compound	space group	system	expt.	theory	remark	result
BiSbSeTe2	P2/m	+0.75% uniaxial strain along [010]	-	r²SCAN+D3(BJ)	-	volume 32.1 Å³/atom
W<sub>2</sub>TaSi<sub>2</sub>C<sub>5</sub>	P3m1	-	-	PBEsol	-	volume 12.0 Å³/atom
Al<sub>5</sub>Bi<sub>3</sub>Se<sub>3</sub>	Pmm2	-	-	HSE12s+SOC	-	mean electron effective mass 0.10 m_e
Be<sub>5</sub>Sc	P6/mmm	-	-	PBEsol+SOC	-	density of states within about 0.2 eV of the Fermi level 0.282 states/eV per atom
HfSeH<sub>2</sub>	Pmn2<sub>1</sub>	ε = +2% along [100], all other strain components zero	-	PET-OMAD-S (machine-learned potential)	-	energy relative to the unstrained cell 2.348 meV/atom; uniaxial stress, positive in tension 3.505 GPa
wolframite-type indium vanadate	P2/c	biaxial ε<sub>∥</sub> = -1.5%, (100) plane	unstrained InVO4 (Cmcm): highest zone-centre phonon 918 cm⁻¹ (Raman)	PBEsol	without LO-TO splitting	highest zone-center phonon frequency 814 cm-1
ZrTiGe	P-62m	-	-	TM	-	calculated band gap 0.00 eV
α-tin monoxide	-	uniaxial strain ε = -2% along [110]	unstrained SnO (P4/nmm): band gap 0.7 eV (indirect, optical absorption)	v2-sregTM	-	calculated band gap 0.00 eV
B<sub>2</sub>CSe	I-42d	at a pressure of 5 GPa	-	r2SCAN	-	lowest optical phonon at the zone centre (negative if imaginary) 253.2 cm⁻¹
MgZn3CdTe5	P1	-	-	r2SCAN	-	volume 30.8 Å³/atom
Ta4Si3GeS4	I-42m	-	-	rVV10	without LO-TO splitting	highest zone-center phonon frequency 456 cm-1
Sc3Se2O2	C2/m	-	-	r2SCAN	-	volume 16.6 Å³/atom
Ag2CdSnSTe3	Cm	-3% uniaxial strain along [010], other dimensions held	-	PBEsol	-	energy relative to the unstrained cell 6.297 meV/atom; uniaxial stress, positive in tension -2.228 GPa
AsBr6Li2Na	R-3	-	-	r2SCAN	-	lowest optical phonon at the zone centre (negative if imaginary) 62.63 cm⁻¹; mean electronic relative permittivity 3.817; long-wavelength refractive index (mean over directions) 1.954; birefringence (extraordinary less ordinary index) -0.198
Mg<sub>2</sub>STe	R3m	biaxial ε<sub>∥</sub> = +3%, (0001) plane	-	LAK	-	energy relative to the unstrained cell 13.47 meV/atom; mean in-plane stress, positive in tension 2.436 GPa
Cu<sub>2</sub>SnS<sub>2</sub>Se	Cmc2<sub>1</sub>	-	-	r2SCAN	-	lattice constant a 11.63 Å; lattice constant b 6.729 Å; lattice constant c 6.450 Å; density 5.116 g/cm³; mean distance to the nearest neighbour 2.341 Å
KVBr<sub>4</sub>Cl<sub>2</sub>	I-4m2	-	-	r2SCAN	doubtful: the cell and its end members may not have kept one structure	energy of mixing from KVCl6 and KVBr6 in the F-43m structure -5.616 meV/atom
CuSc<sub>2</sub>O	R3m	biaxial ε<sub>∥</sub> = -1.5%, (0001) plane	-	WC	-	density of states within about 0.2 eV of the Fermi level 0.798 states/eV per atom; mean Fermi velocity 2.243 10⁵ m/s
Lu<sub>3</sub>YO<sub>6</sub>	P3m1	keeping the La<sub>3</sub>YO<sub>6</sub> lattice	-	HSE06	-	calculated band gap 4.45 eV
SnMoS<sub>4</sub>	Cm	biaxial ε<sub>∥</sub> = +3%, (100) plane	-	r²SCAN+rVV10	doubtful: this method may have relaxed the cell to another structure than the given one	density of states within about 0.2 eV of the Fermi level 0.249 states/eV per atom; energy relative to the unstrained cell 15.66 meV/atom; mean in-plane stress, positive in tension 3.572 GPa
TaVPt<sub>6</sub>	Cmmm	biaxial ε<sub>∥</sub> = +2.4%, (001) plane	-	PET-OMat-S (machine-learned potential)	-	volume 15.9 Å³/atom
Ru<sub>2</sub>PdSi<sub>2</sub>	P4/mbm	-	-	r²SCAN+rVV10	-	calculated band gap 0.00 eV
SnSiO<sub>3</sub>	R-3	-	-	PBEsol	without LO-TO splitting	highest zone-center phonon frequency 775 cm-1
GaAl<sub>3</sub>AsP<sub>2</sub>Sb	Cm	-	-	PBEsol	-	hole mass (harmonic mean over directions) 0.226 m_e; shear modulus (Hill average) 39.62 GPa; Young's modulus (Hill average) 100.5 GPa; highest zone-centre vibration of the computed cell 401.3 cm⁻¹; energy of mixing from GaAl3P3Sb and GaAl3As3Sb in the R3m structure 2.596 meV/atom; Poisson's ratio (Hill average) 0.268